crystal  space group  system  theory  remark  result  measured
Ge₂SiN₄  I-42d, No. 122  neutral Si monovacancy (VSi), supercell of 28 atoms  GGA-PBEsol  -  total magnetization of the cell 4 μ_B; largest local magnetic moment (spin contribution) 0.488 μ_B  -
LaLuO₃ (lanthanum lutetium oxide)  P3m1, No. 156  -  GGA-PBE  -  calculated lowest direct bandgap 4.448 eV  LaLuO3 (perovskite, Pnma): optical gap = 5.6 eV
InGa5P6  Cm  neutral In-on-P antisite (site 1 of 4), 36-atom cell  r²SCAN  doubtful  total magnetization of the cell 0.299 μ_B; largest local magnetic moment (spin contribution) 0.020 μ_B  -
TaNbO₅ (tantalum niobium oxide)  Pm, No. 6  Mo substitutional on Ta (MoTa), 1/4 substitution  GGA-PBE  -  total magnetization of the cell 1 μ_B  -
HfTi3Si4  Pm  Ge substituting for Si (site 4 of 4), 6.25% Ge  GGA-PBE  -  density of states within about 0.4 eV of the Fermi energy 0.402 states/eV per atom  -
Ge₅Si₉  Imm2, No. 44  P substitutional on Si (PSi) (site 5 of 9), 5.56% P doping  revTPSS  doubtful  total magnetization of the cell 0.063 μ_B; largest local magnetic moment (spin contribution) 0.005 μ_B  -
SnGe₄ (tin germanide)  C2/m, No. 12  neutral H interstitial defect (Hᵢ), supercell of 30 atoms  GGA-PBEsol  doubtful  density of states within about 0.4 eV of the Fermi energy 0.141 states/eV per atom  -
AlN (aluminum nitride)  -  neutral N interstitial (Nᵢ), Al-rich case, periodic cell with 36 atoms  PBE+D3(BJ)  doubtful: it includes the strain energy of another functional's geometry  formation energy 7.48 eV  -
PdSe2  Pa-3  -  optB88-vdW  -  density of states within about 0.4 eV of the Fermi energy 0.579 states/eV per atom  -
VPtSe₂Te₂  Pm, No. 6  As substitutional on Se (As_Se) (next to 2 Pt and 1 V), 1/8 substitution  GGA-PBE  -  density of states within about 0.4 eV of the Fermi energy 0.457 states/eV per atom; spin polarization near E_F 44.45 %; total magnetization of the cell 3.805 μ_B; largest local magnetic moment (spin contribution) 1.206 μ_B  -
Sc₂AlGaN₄ (scandium aluminum gallium nitride)  Cm, No. 8  -  GGA-PBE  -  bulk modulus B 198 GPa  -
intermetallic Ti₃GaAl₂  P2/m, No. 10  -  MACE-MPA-0 (machine-learned potential)  -  VRH shear modulus G 70.83 GPa; isotropic Young's modulus in the Voigt–Reuss–Hill (VRH) scheme 178.6 GPa  -
AlIn₂Ga₃As₆ (aluminum indium gallium arsenide)  P31m, No. 157  (10-10) facet, 6.1 Å thick layer  PBEsol+D3(BJ)  -  E_vac − E_CBM 4.44 eV  -
In₆Al₅GaS₆Se₆  P31m, No. 157  -  PET-OMat-S+D3(BJ) (machine-learned potential)  -  formation energy per atom -0.62 eV per atom  -
Ta₂CSe  P-6m2, No. 187  -  GGA-PBE  -  cell volume per atom 14.5 A^3/atom  -
K₂S (potassium sulfide)  Fm-3m, No. 225  (111) facet, 8.6 Å thick layer  GGA-PBE  -  specific surface energy 0.17 J/m²  -
Ga6N3P2As  P1  -  PBEsol+D3(BJ)  -  density of states within about 0.4 eV of the Fermi energy 0.051 states/eV per atom  -
Pd₂SnGe (palladium tin germanide)  Pmn2₁, No. 31  (100) facet, 5.4 Å thick layer  LDA  doubtful  density of states within about 0.2 eV of the Fermi energy 0.459 states/eV per atom  -
PtNiSi₂ (platinum nickel silicide)  -  (110)-oriented slab, ~9 Å thick  GGA-PBEsol  -  vacuum work function 4.91 eV  -
(110)-oriented zinc-blende ZnS surface  -  11.4 Å thick layer  HSE06@PBE  -  calculated lowest direct bandgap 3.592 eV  bulk ZnS (zincblende, F-43m): band gap = 3.7 eV (300 K)
(110)-oriented B2 CsCl surface  -  14.4 Å thick layer  GGA-PBEsol  -  E_vac − E_CBM 0.96 eV  -
MoS₃ (molybdenum sulfide)  P4/ncc, No. 130  -  TPSS  doubtful: it includes the strain energy of another functional's geometry  formation energy per atom -0.29 eV per atom  MoS3 (phase not stated): formation enthalpy = -61.2 kcal/mol (298 K)
Sc₂InGa₂N₅ (scandium indium gallium nitride)  Cm, No. 8  -  vdW-DF-cx  -  m_e* 0.20 m_e  -
InGaAlP3  Imm2  neutral P vacancy (next to 2 Al and 2 Ga), 30-atom cell  GGA-PBEsol  -  mean outward relaxation of the nearest neighbours around the defect -0.195 Å; largest host-atom relaxation distance 0.234 Å  -
BN  -  neutral N monovacancy (VN) in a sheet, biaxial strain ε_∥ = +1.6%, cell size 32 atoms  GGA-PBE  -  ionisation energy 3.05 eV  -
Al₄PAs₃  Amm2, No. 38  neutral As interstitial (Asᵢ), supercell of 64 atoms  GGA-PBEsol  -  largest host-atom relaxation distance 1.112 Å  -
Ni₂GeSi  Pmc2₁, No. 26  -  optB86b-vdW  doubtful: it includes the strain energy of another functional's geometry  formation energy per atom -0.39 eV per atom  -
Pd₂GeSi  Pmn2₁, No. 31  Sb substitutional on Ge (SbGe), ε_biaxial = -3%, strain plane (010) in the ordered-cell basis, Sb doping level 25%  GGA-PBE  -  density of states within about 0.4 eV of the Fermi energy 0.288 states/eV per atom  -
MnO  R-3m  F substituting for O, under +4.5% of biaxial strain in the (0001) plane, 1 in 16  r2SCAN+rVV10  doubtful  total magnetization of the cell 0.000 μ_B; largest local magnetic moment (spin contribution) 4.225 μ_B  -
Ba₂AgSb (barium silver antimonide)  Fm-3m, No. 225  (110) facet, 11.6 Å thick layer  PW91  doubtful: it includes the strain energy of another functional's geometry  specific surface energy 0.41 J/m²  -
monoclinic NaOH  P21/m  -  r²SCAN  -  formation energy per atom -1.46 eV per atom  NaOH (Cmcm): formation enthalpy = -425.8 kJ/mol, or -1.471 eV/atom (powder, 298.15 K, solution calorimetry in water)
GaAlS₃ (gallium aluminum sulfide)  C2/m, No. 12  -  HSE06@PBE  -  calculated bandgap energy 1.79 eV  -